Simulation summary

Compound & Space group & Case & lab value & Theory & Remark & Result \\
\hline
titanium diselenide & P4$_2$/nmc & at 4 gigapascals & - & LDA & - & N(E$_F$) 0.147 states/eV per atom \\
HZO & Cmmm & (001) plane strained biaxially by -3% & - & PBEsol & without LO-TO splitting & ω$_{max}$(Γ) 838 cm⁻¹ \\
SrMgS$_2$ & R-3m & - & - & GW (G0W0 from PBE) & - & calculated direct band gap 4.529 eV \\
BAlP$_2$ & P-4m2 & - & - & HSE06@PBE & - & calculated direct band gap 1.464 eV \\
α-Ti$_3$C$_2$Si & - & (0001) plane strained biaxially by +2.4% & unstrained Ti3C2Si (P63/mmc): volume 11.96 Å³/atom (diffraction) & PBEsol & - & volume 12.2 Å³ per atom \\
LiBiHf$_2$O$_6$ & Fm-3m & - & - & LDA & - & lowest zone-centre optic mode frequency (negative when imaginary) -301.1 cm⁻¹ \\
WMo$_3$ & R-3m & ε_[1-100] = -2.4%, uniaxial & - & PBE & - & density of states within about 0.2 eV of the Fermi energy 0.583 states/eV per atom; average Fermi velocity 7.377 10⁵ m/s; E$_{strained}$ − E$_{unstrained}$ 9.538 meV per atom; axial stress under uniaxial loading (tensile positive) -7.946 GPa \\
Pb$_4$SSe$_2$Te & Pmm2 & - & - & GFN1-xTB (tight binding) & doubtful: it relaxed to a cell whose proportions differ from the given one's by over 8% & volume 27.3 Å³ per atom \\
GaAl$_2$SbAs$_2$ & I-4m2 & - & - & HSE06@PBE & - & calculated band gap E$_g$ 1.45 eV \\
BaHfInSn$_2$ & Cmmm & - & - & PET-OMAD-S (machine-learned potential) & - & volume 28.3 Å³ per atom \\
ReMo$_3$S$_6$Se$_2$ & P$\bar{6}$m2 & +1% uniaxial strain along [1-100] & - & PBE+D3(BJ) & - & volume 18.0 Å³ per atom \\
Sr$_2$LaNbO$_6$ & Pmm2 & (001) plane strained biaxially by +1.5% & - & PET-OMat-S (machine-learned potential) & - & E$_{strained}$ − E$_{unstrained}$ 2.498 meV per atom; mean in-plane stress (negative in compression) 1.372 GPa \\
Ge2SbAsTe5 & P3m1 & - & - & optB88-vdW & - & calculated band gap E$_g$ 0.21 eV \\
tungsten disulfide & P6$_3$/mmc & (0001) plane strained biaxially by +3.6% & unstrained WS2 (P63/mmc): volume 17.68 Å³/atom (diffraction) & PET-OMat-S+D3(BJ) (machine-learned potential) & - & volume 18.6 Å³ per atom \\
Pt$_2$CuAl & P4/mmm & - & - & PBE & - & length of lattice vector a 4.001 angstrom; cell parameter along the c axis 3.539 angstrom; density 14.09 g cm⁻³; average nearest-neighbor distance ⟨d$_{NN}$⟩ 2.671 angstrom \\
vanadium diselenide & - & nanosheet, at the lattice parameters of NbSe$_2$ & - & PBE & - & ionization potential 5.59 eV \\